DFT results

According to r2SCAN+rVV10, SrCaSn (Pnma) has an atomic volume of 34.5 Å³ per atom. Measurements on it find a volume of 35.12 Å³/atom (diffraction).

According to r²SCAN, ZnCuIr (C2/m, No. 12) has an atomic volume of 13.1 Å³ per atom.

At the r2SCAN+rVV10 level, Bi2CeLi3 (P-3m1, No. 164) shows an atomic volume of 23.8 Å³ per atom. When it is measured, the volume is 23.63 Å³/atom (200 K, diffraction).

According to r2SCAN+rVV10, N2H8TiCl6 (Fm-3m, No. 225) has an atomic volume of 13.6 Å³ per atom.

According to r²SCAN, GdO4N (Aem2, No. 39) has an atomic volume of 12.8 Å³ per atom.

According to r²SCAN, Y4Ca3S8 (C2/m, No. 12) has an atomic volume of 23.2 Å³ per atom.

At the GGA-PBEsol level, Ti7VN8 (Fm-3m) shows an atomic volume of 9.2 Å³ per atom.

At the r²SCAN level, ZrTiZnN (Cmcm) shows an atomic volume of 13.9 Å³ per atom.

At the HSE level, TaZrN3 (Pnma, No. 62) shows an atomic volume of 10.6 Å³ per atom.

At the r²SCAN level, Ta5Sn (Cmmm) shows an atomic volume of 18.4 Å³ per atom.

At the r2SCANh level, NbBi7Lu8O32 (C2, No. 5) shows an atomic volume of 12.4 Å³ per atom.

According to r²SCAN, GaSc2P (Cmcm, No. 63) has an atomic volume of 19.5 Å³ per atom.

According to r²SCAN, α-GdB3O6 has an atomic volume of 9.8 Å³ per atom. As measured, it has a volume of 9.81 Å³/atom (diffraction).

According to r²SCAN, Ga8Ti12ON3 (R32, No. 155) (no spin) has an atomic volume of 13.3 Å³ per atom.

According to r²SCAN, AlInSrTe4 (I222, No. 23) has an atomic volume of 35.1 Å³ per atom.

According to r2SCAN+rVV10, PtGe7Te16 (I-4, No. 82) has an atomic volume of 31.8 Å³ per atom.

At the r2SCAN+rVV10 level, ZnLa2As4 (I-4m2, No. 119) shows an atomic volume of 23.6 Å³ per atom.

According to r2SCAN+D4, YSbSe3 (P2_1/m, No. 11) has an atomic volume of 28.6 Å³ per atom.

At the r2SCAN+rVV10 level, Cu3Pt4 (R3, No. 146) shows an atomic volume of 13.7 Å³ per atom.

According to r2SCAN+rVV10, Pb2AsTe4 (C2/m, No. 12) has an atomic volume of 32.5 Å³ per atom.

At the r²SCAN level, Sr5ZnNb36O96 (Pm) shows an atomic volume of 13.0 Å³ per atom.

According to r²SCAN, K2SrZn2O4 (Pnna) has an atomic volume of 16.0 Å³ per atom.

According to r²SCAN, Pd3NiCaO8 (R-3m, No. 166) has an atomic volume of 13.4 Å³ per atom.

According to r²SCAN, Co2USi2 (I4/mmm, No. 139) has an atomic volume of 14.8 Å³ per atom.